DFT results

Crystal & Space group & Case & Functional & Calculated energy gap [eV] & expt. \\
\hline
LaY₅Sb₆ & C2/m, #12 & +4.5% shear deformation between [100] and [010] & MS1 & 0.00 & - \\
Sr₄Ga₆O₁₂S & I4̄3m, #217 & - & r2SCAN & 3.04 & - \\
BaCuSb & P6₃/mmc, #194 & - & vdW-DF-cx & 0.00 & - \\
SrLa2SnO6 & R3 & - & DD-PBE0 & 5.63 & - \\
Ag₃ZrSe₄ & Amm2, #38 & - & HSE06 & 0.00 & - \\
FeCo₃Pt & P2₁/m, #11 & biaxial ε∥ = -0.75%, (001) plane & HISS & 0.00 & - \\
Li2AgTaSeS3 & Cm & Cm order with 100% unlike pairs & PBE0 & 3.86 & - \\
Nb₂Co₃Al & P4/mmm, #123 & biaxial ε∥ = +4.5%, (110) plane & optB86b-vdW & 0.00 & - \\
TiPd₂Al & P6₃/mmc, #194 & - & PBEsol & 0.00 & - \\
LaAu & Pm3̄m, #221 & - & AM05 & 0.00 & - \\
InGa₄Al₂Sb₇ & R3m, #160 & biaxial ε∥ = -1.5%, (0001) plane & HSE06 & 0.71 & - \\
MnP-type nickel monosilicide & Pnma, #62 & +1.8% shear deformation between [001] and [100] & LDA & 0.00 & unstrained NiSi (Pnma): band gap 0 eV (a metal, no gap) \\
α-titanium aluminum carbide 312 & - & biaxial ε∥ = -2%, (112̄0) plane & HSE06 & 0.00 & unstrained Ti3AlC2 (MAX phase, P63/mmc): band gap 0 eV (a metal, no gap) \\
BaPb₃ & R3̄m, #166 & biaxial ε∥ = -0.8%, (0001) plane & optB88-vdW & 0.00 & unstrained BaPb3 (R-3m): band gap 0 eV (a metal, no gap) \\
ZnP2 & R3m & +1% biaxial strain in the (11-20) plane, other dimensions held & r2SCAN & 0.00 & unstrained ZnP2 (β, monoclinic): band gap 1.6 eV (single crystal, exciton series limit, exciton absorption series) \\
vanadium disulfide (VS₂) & P4₂/mnm, #136 & +3.38% shear deformation between [001] and [110] & PBEsol & 0.00 & - \\
ordered Cd₀.₇₅Hg₀.₂₅S₀.₅Se₀.₅ & R3m, #160 & - & r2SCAN+rVV10 & 0.55 & - \\
HfZr₂C₂ & P3m1, #156 & - & r2SCAN-L & 0.00 & - \\
monoclinic silver carbonate & - & +1.5% [100] uniaxial strain & DD-r2SCANH & 2.55 & unstrained Ag2CO3 (monoclinic, P21/m): band gap 2.36 eV (powder, UV-vis diffuse reflectance) \\
CdY2GaO & P4/mmm & - & HSE06 & 0.00 & - \\
CsVN₂ & Fd3̄m, #227 & - & LDA & 0.55 & - \\
WNi₄Pd₂Zn & P4̄m2, #115 & - & PBEsol & 0.00 & - \\
Ce₂O₂Cl₅ & Cmmm, #65 & - & HSE03 & 0.00 & - \\
ordered Ga₀.₃₇₅Al₀.₆₂₅P₀.₈₇₅As₀.₁₂₅ & R3m, #160 & biaxial ε∥ = -1.5%, (0001) plane & TM & 1.26 & - \\